Simulation summary

ordered Ga0.75Al0.25As in R3m, rhombohedral; DFT-PBEsol; E_f: -0.35 eV atom⁻¹
C3Hf4N in R-3m, rhombohedral, substitutional Zr on the Hf site (Zr_{Hf}) (next to 6 C), 25% Zr doping; DFT-PBE; unit-cell edge length a: 3.283 angstrom; c-axis length: 32.12 angstrom; average of the 6 shortest interatomic distances from the doping site: 2.354 angstrom; per-atom volume change ΔV/V0: 1.076 %
β-tin Si (001) surface, t_film = 6.6 Å; DFT-PBEsol; E_vac − EF: 4.47 eV; vs measured: Si (Fd-3m): work function = 4.85 eV (single crystal, (001) face, 2x1 reconstructed clean surface)
ordered PdGe0.5Si0.5 (010) surface in P2_1/m, monoclinic, t_film = 7.0 Å; DFT-PBE (remark: doubtful: it includes the strain energy of another functional's geometry); E_surf: 1.20 J m⁻²
AsP3 in R-3m; PBE+D3(BJ); E_f: 0.01 eV atom⁻¹
AlGe2O8Ta in I-4m2, tetragonal; SevenNet-0 (machine-learned potential); E_f: -2.13 eV atom⁻¹
Re2S6W, freestanding sheet; DFT (LDA); calculated band gap Eg: 0.00 eV
ordered Mg0.5Zn0.5F2 in P-42_1m, tetragonal; DFT-PBE; unit-cell edge length a: 4.745 angstrom; c-axis length: 6.275 angstrom; crystallographic density Dx: 3.896 g/cm^3; nearest-neighbor distance averaged over all atoms: 2.026 angstrom; separation of the closest pair of atoms: 2.020 angstrom
MoSe3Te3W2 in Cm, monoclinic; r2SCAN+D3(BJ); crystallographic density Dx: 8.748 g/cm^3; nearest-neighbor distance averaged over all atoms: 2.595 angstrom; unit-cell edge length a: 5.922 angstrom; b lattice parameter: 10.26 angstrom; c-axis length: 7.053 angstrom; angle β between the conventional lattice vectors a and c: 106.3 °
orthorhombic InS in Pnnm; r2SCAN+D3(BJ)-ATM; E_f: -0.76 eV atom⁻¹; vs measured: formation enthalpy = -138.1 kJ/mol (298.15 K)
L11 NiCu in R-3m, (10-10) surface, 5.7 Å film; RPBE; calculated band gap Eg: 0.00 eV
CdGe2Li2Sn in R3m, rhombohedral; DFT-PBEsol; density of electronic states g(E) within roughly 0.2 eV on either side of the Fermi level: 0.172 states/eV per atom
AuSbTe2 (11-20) surface in R3m, rhombohedral, t_film = 6.2 Å; DFT-PBEsol; nearest-neighbor distance averaged over all atoms: 2.772 angstrom; geometric slab thickness excluding atomic radii: 4.240 angstrom; separation of the closest pair of atoms: 2.674 angstrom
WMoSi4 in Cmme, Ge substituting for Si (next to 1 Mo, 5 Si and 4 W), 4.17% Ge; DFT-PBEsol; unit-cell edge length a: 4.529 angstrom; b lattice parameter: 7.835 angstrom; c-axis length: 9.061 angstrom; average of the 10 shortest interatomic distances from the doping site: 2.638 angstrom; per-atom volume change ΔV/V0: 0.462 %
ordered Hf0.5Ti0.5N (100) surface in P4/nmm, tetragonal, t_film = 7.8 Å; SCAN (remark: doubtful: it includes the strain energy of another functional's geometry); E_surf: 2.84 J m⁻²
ordered PbS0.8Se0.2 (100) surface in Immm, orthorhombic, t_film = 6.4 Å; DFT-PBE; E_surf: 0.51 J m⁻²
SnPbSi3Ge5 in P1; PET-MAD-S 1.6 (machine-learned potential); bulk modulus: 63 GPa
ordered SnS1.5Se0.5 in Imm2, orthorhombic, substitutional I on the Se site (I_{Se}), 1 in every 4 substituted; PET-OMat-S (machine-learned potential); ΔE_sub: 0.17 eV
Al8As2P3Sb3 in Pm, monoclinic; DFT-r2SCAN; harmonic mean of the directional hole effective masses: 0.268 m₀
FeKSe2 in C2, monoclinic; r2SCAN+rVV10; largest on-site spin moment: 3.334 μ_B; vs measured: FeKSe2 (C2/c): ordered moment = 3 μB (powder, for Fe, neutron diffraction)
ordered InP0.6Sb0.4 in Cm, monoclinic, neutral Sb vacancy (V_{Sb}) (site 2 of 2), 30-atom simulation cell; DFT-r2SCAN; mean outward NN displacement Δr around the defect: -0.401 angstrom; maximum host-atom displacement: 0.592 angstrom
CuFe in P4/mmm, tetragonal; SevenNet-l3i5 (machine-learned potential); cell volume per atom: 11.9 Å^3/atom
NbSe2TaTe2 in P-6m2, hexagonal, substitutional Bi on the Se site (Bi_{Se}), 1 in every 8 substituted; PBE+D3(BJ); ΔE_sub: 2.03 eV
ordered Sn0.5Si2.5N4 in Pm, monoclinic, neutral N vacancy (V_{N}) (site 4 of 8), 28-atom simulation cell; DFT-PBEsol; calculated gap between the highest occupied and lowest unoccupied levels: 0.000 eV
NbP2Ti (100) surface in Imm2, orthorhombic, t_film = 5.0 Å; DFT-PBE; density of electronic states g(E) within roughly 0.2 eV on either side of the Fermi level: 0.814 states/eV per atom
C2HfSi (11-20) surface in P3m1, trigonal, t_film = 10.0 Å; HSE06@PBE; calculated band gap Eg: 2.07 eV
rocksalt CHf in Fm-3m, cubic, substitutional Sc on the Hf site (Sc_{Hf}), 1 in every 16 substituted; DFT-PBE; ΔE_sub: 1.10 eV
zircon-type LuVO4 in I41/amd; DFT-PBEsol; conduction-band effective mass: 1.09 m₀
WMoS3Se in P3m1, Fe substituting for Mo, 1 in 4; rVV10; cell spin magnetic moment: 2.006 μ_B; largest on-site spin moment: 1.714 μ_B
NaLiCl2 in P4/mmm; DFT-PBEsol; average high-frequency dielectric constant: 2.770; directionally averaged long-wavelength refractive index: 1.664; signed birefringence (nε − nω): 0.000
CoMnV2 (110) surface in P4/mmm, tetragonal, t_film = 8.1 Å; rev-vdW-DF2; density of electronic states g(E) within roughly 0.2 eV on either side of the Fermi level: 0.947 states/eV per atom; spin polarization near EF: 22.54 %; largest on-site spin moment: 0.791 μ_B
N2NbV (11-20) surface in P3m1, trigonal, t_film = 9.3 Å; PET-MAD-S 1.6 (machine-learned potential); E_surf: 1.63 J m⁻²